Computed values

When CdZnSe2 (P3m1) is calculated with HSE06, the calculated direct gap Eg^dir is 1.65 eV. When CdZnSe2 (alloy, F-43m) is measured, the band gap is 2.1 eV (experimental value quoted from Adachi's 2009 compilation).

We ran HSE06 on stannite Ag2ZnSnS4 and found that its calculated direct gap Eg^dir is 1.35 eV.

When BaPd2P2 (I4/mmm) (wavelength: 633, thickness: 10) is calculated with PBEsol, from the optical spectrum, the ωp,intra is 4.70 eV.

When ZrSiSe (P4/nmm) is calculated with r²SCAN, the calculated energy band gap is 0.00 eV.

When Mg2Ir3Ge (P63/mmc) is calculated with linear response in PBEsol, the electron-phonon mass enhancement parameter λ is 1.53.

We ran HSE06 on ThAg2As2 (P-3m1) and found that its ΔE vs. competing phases is -6 meV atom⁻¹.

When PbLaO2I (Cmcm) is calculated with HSE06, the net magnetic moment μ is 0.00 Bohr magnetons per atom.

We ran G0W0 with spin-orbit coupling on KBa4Sb3O (I4/mcm) and found that its calculated energy band gap is 1.99 eV.

We ran G0W0 from r2SCAN on ScAl2O3N (R3m) and found that its minimum over k of Ec(k) − Ev(k) in r2SCAN-based G0W0 is 6.79 eV and its smallest vertical gap minus band gap by single-shot GW on r2SCAN orbitals is 0.13 eV.

We ran Boltzmann equation in PET-MAD, on a structure that the potential relaxed and DFT didn't on BaSb2O6 (P-31m) (temperature: 300) and found that its wave-like tunneling fraction of κL at 300 K from the Boltzmann transport equation with a machine learning potential is 3 %, its four-phonon scattering rate normalized to the total rate for heat-carrying phonons at 300 K (BTE with MLP force constants) is 7 % and its MLIP-BTE mean free path Λ50 at 50% thermal conductivity accumulation at 300 K is 22.6 nm.

When MoAs2Te2 (P3m1) is calculated with r²SCAN, the ion-clamped dielectric constant (r²SCAN) is 12.23.

We ran r2SCAN+rVV10 on LaYBr6 (R3) and found that its maximum phonon frequency ω_max at the Gamma point (no NAC) is 201 cm-1, its position of the strongest Raman peak between 120 and 400 cm⁻¹ is 151 cm-1, its absolute Raman efficiency of the dominant line in the 120–400 cm⁻¹ window is 145.2 10⁻⁹ per cm and steradian, its total Raman dS/dΩ (non-LO modes, 120–400 cm⁻¹) is 247.8 10⁻⁹ per cm and steradian and its peak area of the strongest Raman mode in the 120–400 cm⁻¹ region normalized to the area of the entire spectrum is 33 %.

When CaIr2Ge2 (I4/mmm) is calculated with r²SCAN, the solar absorptance of a flat surface is 51 %, the Q_LSP (−ε′/ε″) at 633 nm is 0.00, the 633 nm reflectivity is 45 %, the visible light transmission (VLT) at 10 nm film thickness is 31 % and the polarization-dependent reflectance difference (633 nm) is 13 points.

When Ba2HfS4 (I4/mmm) is calculated with r2SCAN+rVV10, the electron effective mass for density of states calculations is 0.91 mₑ, the minimum directional electron effective mass is 0.19 mₑ, the energy separation to the next conduction band at the CBM is 1.02 eV, the m*_DOS,h is 2.22 mₑ, the smallest principal effective mass of holes is 0.56 mₑ and the mh* along the heaviest direction is 1.74 mₑ.

We ran r²SCAN on FeTi3Te6 (P-31m) and found that its calculated energy band gap is 0.00 eV.

We ran r²SCAN on Li2SrCu2As2 (R-3m) and found that its formation enthalpy is -0.76 eV atom⁻¹.

We ran r²SCAN on Rh8Cu3AlSn4 (Pm-3m) and found that its density ρ is 10.72 g/cm3, its ΔE vs. competing phases is 12 meV atom⁻¹, its cohesive energy of the solid is 4.93 eV atom⁻¹ and its density of states at the Fermi energy is 0.21 per eV per atom.

We ran linear response in r2SCAN on Tc2BeSi2 (I4/mmm) and found that its electron-phonon mass enhancement parameter λ is 1.56.

When Hf3GeO8 (P2/c) is calculated with r²SCAN, the ion-clamped dielectric constant (r²SCAN) is 4.57.

When Sb2O3 (Pccn) is calculated with HSE06, the atomic volume is 17.9 A^3/atom. Experiment gives it a volume of 16.50 Å³/atom (diffraction).

We ran r²SCAN on CuAl11O17 (P63/mmc) and found that its density ρ is 3.49 g/cm3, its ΔE vs. competing phases is 88 meV atom⁻¹ and its cohesive energy of the solid is 6.24 eV atom⁻¹.

When Cs3AuTe2 (Ibam) is calculated with r2SCAN+rVV10, the net magnetic moment μ is 0.00 Bohr magnetons per atom.

We ran r²SCAN on NaHSe (R3m) and found that its calculated energy band gap is 3.18 eV.

When Be2AlF7 (P63/m) is calculated with r2SCAN+rVV10, the static dielectric constant is 3.4.

When CuScS2 (P3m1) is calculated with an optimally tuned hybrid (PBE-based, with a spin-orbit correction), the calculated smallest vertical gap minus fundamental gap at the optimally tuned hybrid level is 0.77 eV.

We ran r2SCAN with independent particles and HSE06's gap, at 589 nm on K2PdC2 (Immm) (gap: HSE06, wavelength: 589, thickness: 500) and found that its n(589 nm) is 3.07 and its Δn at 589 nm is 2.350.

We ran r2SCAN+rVV10 on stannite Cu2MnSnS4 (I-42m) and found that its formation enthalpy is -0.60 eV atom⁻¹.

When Ca3Lu2Ge3O12 (Ia-3d) (temperature: 300) is calculated with Boltzmann equation in PET-MAD, on a structure that the potential relaxed and DFT didn't, the average phonon thermal conductivity at 300 K from Boltzmann transport with an ML potential is 3.04 W m-1 K-1, the lattice thermal conductivity along the most conductive direction at 300 K from the Boltzmann transport equation with a machine-learned potential is 3.04 W m-1 K-1, the κL along the lowest-κ direction at 300 K (MLIP, BTE) is 3.04 W m-1 K-1, the κL anisotropy (max/min) at 300 K from the phonon BTE with an ML potential is 1.00, the MLIP-BTE average κ_lat at 300 K with no isotope scattering is 3.05 W m-1 K-1 and the average fractional linewidth Γ/ω at T = 300 K from the phonon BTE with an ML potential is 1.9 %.

We ran r²SCAN on Pt2Au (P63mc) and found that its formation enthalpy is 0.05 eV atom⁻¹.

When Tc4Rh3B4 (Fmmm) is calculated with LDA, the attenuation length at a wavelength of 30.4 nm from time-dependent DFT is 12.5 nm, the attenuation length at a wavelength of 58.4 nm from time-dependent DFT is 5.0 nm, the reflectivity at 30.4 nm (TDDFT) is 1.24 % and the reflectivity at 58.4 nm (TDDFT) is 28.5 %.

When Li3ZnMoO5 (P-1) is calculated with r²SCAN, the formation enthalpy is -2.10 eV atom⁻¹.

We ran HSE06 on MgAgAs (F-43m) and found that its calculated energy band gap is 0.20 eV.